First-principles data

Calculations on orthorhombic BiAlPd6 (No. 38) with PET-OMat-S (machine-learned potential) yield a volume of 16 Å³ per atom.

Calculations on tetragonal CdCa2H6 (No. 139) with MS2 yield a volume of 11 Å³ per atom.

Calculations on orthorhombic NiLa2Sb (No. 62) (-1% uniaxial strain along [001]) with r2SCAN yield a volume of 28 Å³ per atom.

Calculations on trigonal Co6USc3Ge2 (No. 156) (+3% biaxial strain in the (0001) plane) with r2SCAN yield a volume of 14 Å³ per atom.

Calculations on orthorhombic Pt2NbW (No. 65) with SevenNet-l3i5 (machine-learned potential) yield a volume of 16 Å³ per atom.

With LDA, we obtain for monoclinic GaAlCs2S4 (No. 5) a volume of 32 Å³ per atom.

With SCAN, we obtain for orthorhombic K2SBr3F3 (No. 42) a volume of 25 Å³ per atom.

Calculations on Sc2SbS (R-3m) with vdW-DF3-opt1 yield a volume of 21 Å³ per atom.

With MACE-MPA-0 (machine-learned potential), we obtain for monoclinic CoZr2Ge2 (No. 12) a volume of 17 Å³ per atom.

Experiment gives C4H11NO2 (P21/c) at ambient pressure a volume of 7.95 Å³/atom (200 K, diffraction). With rVV10, we obtain for monoclinic C4H11NO2 (No. 14) (at 4.5 GPa) a volume of 6 Å³ per atom.

As measured, unstrained Cu2ZnGeSe4 (I-42m) has a volume of 21.73 Å³/atom (diffraction). With CAM-B3LYP, we obtain for stannite-type CZGeSe (+2% biaxial strain in the (100) plane) a volume of 23 Å³ per atom.

Experimentally, HfGeO4 (I41/a) has a volume of 10.34 Å³/atom (diffraction). Calculations on HfGeO4 (Cmmm) with WC yield a volume of 11 Å³ per atom.

Measurements on CuRbC2 (P4/mmm) find a volume of 24.47 Å³/atom (diffraction). With rSCAN, we obtain for β-CuRbC2 a volume of 25 Å³ per atom.

With r2SCAN+rVV10, we obtain for orthorhombic Nb6SrO16 (No. 38) a volume of 13 Å³ per atom.

With r2SCAN, we obtain for Pt5PbP (P4/mmm) a volume of 16 Å³ per atom.

With HSE06, we obtain for monoclinic CoTi2Sb (No. 11) a volume of 17 Å³ per atom.